Calculated properties

Task: estimate the DFT-PBE result for MoAl3 in Pm-3m, no. 221.
Answer: average volume per atom 15.3 Å³/atom
Measurements on MoAl3 (Cm) find a volume of 15.11 Å³/atom (diffraction).

Q: What does DFT-PBEsol give for TiMoN in I4_1md, no. 109?
A: The second-order elastic constant C33 is 160.9 GPa, the second-order elastic constant C44 is 90.78 GPa, the direction-averaged Drude plasma frequency is 3.175 eV, the bare in-plane plasma frequency ωp,ab is 3.534 eV, the Drude plasma energy ħω_p along the c axis is 2.296 eV and the bulk resistivity × MFP, directional mean is 12.51 10⁻¹⁶ Ω m².